Calculated properties

GGA-PBEsol run on M'-YTaO4 [P2/c], -2.25% biaxial strain in the (001) plane, other dimensions held finished: calculated band gap E_g = 4.0 eV; vs measured: unstrained YTaO4 (P2/c): band gap 5.1 eV (powder, absorption edge and luminescence excitation)
r²SCAN run on monoclinic HgNBr [P21/c, no. 14], P = 4 GPa finished: calculated band gap E_g = 0.7 eV
rVV10 run on InSbSeTe2 [R3m] (remark: doubtful: the gap is so narrow that the bands may be crossed or inverted) finished: calculated band gap E_g = 0.0 eV
GGA-PBE run on trigonal GeNbCSn [P3m1, no. 156] finished: calculated band gap E_g = 0.0 eV